Calculated properties

compound  symmetry  functional  remark  calculated E_gap [eV]  experimental value
B1 lanthanum arsenide  -  HSE06  -  0.00  -
LuHfRhIr  F4̄3m, #216  LDA  -  0.00  -
CsAg₃Hg₂SnAs₄Se₁₂  P4̄2c, #112  HSE06  -  1.87  -
ordered Hg₀.₂Cd₀.₈Te  R3m, #160  HSE06  -  1.03  Hg0.2Cd0.8Te (alloy, F-43m): band gap 1.05 eV (300 K, optical transmission)
ScAsSe3  P63/m  HSE06  -  1.64  -
CdZnSn₂As₄  I4̄, #82  HSE06  -  0.34  -
Cu₃WO₆  Pa3̄, #205  HSE06  -  3.42  -
AlHS  R3m  HSE06+D3  -  3.94  -
CsLuGeO₄  Pna2₁, #33  r2SCANh  -  5.07  -
BaZn2P2  P-3m1  HSE06  -  1.27  -
K₄BaU₃O₁₂  Fmm2, #42  HSE06  -  3.91  -
BeTi₂O₅  Cmcm, #63  r2SCAN  -  2.93  -
CoIrSb₆  Pn3̄, #201  HSE06  -  0.44  -
SnC₂NH₈I₃  Pm, #6  HSE06  -  1.38  -
Pb₂PoTe  P4/mmm, #123  HSE06  without spin-orbit coupling  0.65  -
lutetium stannate  Imma, #74  HSE06  -  3.91  -